compound; space group; theory; mean atomic volume [A^3/atom]; measured
Pd9Se (palladium selenide); Cmmm; PBE; 16; -
Ti2Ca2O5Cl2; I4/mmm; optB86b-vdW; 15; -
orthorhombic barium bromide; Pnma; r²SCAN+rVV10; 34; volume = 33.90 Å³/atom (diffraction)
hafnium trichloride; Pmmn; r²SCAN+rVV10; 26; -